DFT results

barium hexafluoronickelate(IV) (R-3m) / SG4 / calculated band gap: 1.56 eV
Pt5PdCu4 (P4/mmm), (110) surface, 7.7 Å film / HSE06 / calculated band gap: 0.00 eV
TiV5(110) (C2/m), film thickness 7.3 Å / r2SCAN / calculated band gap: 0.00 eV
VCoAs, (110) slab, around 8 Å in thickness, indices relative to the ordered structure's axes / r2SCAN (remark: doubtful) / calculated band gap: 0.23 eV
Co3NiO8 (R-3m), 2D sheet, 1 layer thick / PBEsol+DMFT / calculated band gap: 0.00 eV
MgHgTe2 (Pmn21) / r2SCAN (remark: doubtful) / calculated band gap: 0.95 eV
PdZrAs2(100) (P4/nmm), film thickness 3.9 Å / PBEsol / calculated band gap: 0.00 eV
Y3Sb2S(10-10) (P-3m1), film thickness 7.2 Å / PBEsol / calculated band gap: 0.00 eV
Cs2TeO2F4 (C2/m) / PBEsol / calculated band gap: 3.08 eV
InSbSe3 (P3m1), 2D sheet, 2L / N12-SX / calculated band gap: 0.84 eV; vs expt.: bulk InSbSe3 (Pnma): band gap = 0.92 eV (optical measurement)
AgCu7 (P4/mmm) / HSE06 / calculated band gap: 0.00 eV
PdCuAl2(110) (Fm-3m), film thickness 6.4 Å / HSE06 / calculated band gap: 0.00 eV
HgZn4Te5 (I-4m2), (100) surface, 8.7 Å film / HSEsol / calculated band gap: 2.02 eV
AlGaS2Se (Cm) / HSE06 / calculated band gap: 2.06 eV
Zr8NO2, (10-10) slab, around 12 Å in thickness, indices relative to the ordered structure's axes / HSEsol / calculated band gap: 0.00 eV
SrIn8(100) (I4/mmm), film thickness 9.8 Å / BEEF-vdW / calculated band gap: 0.00 eV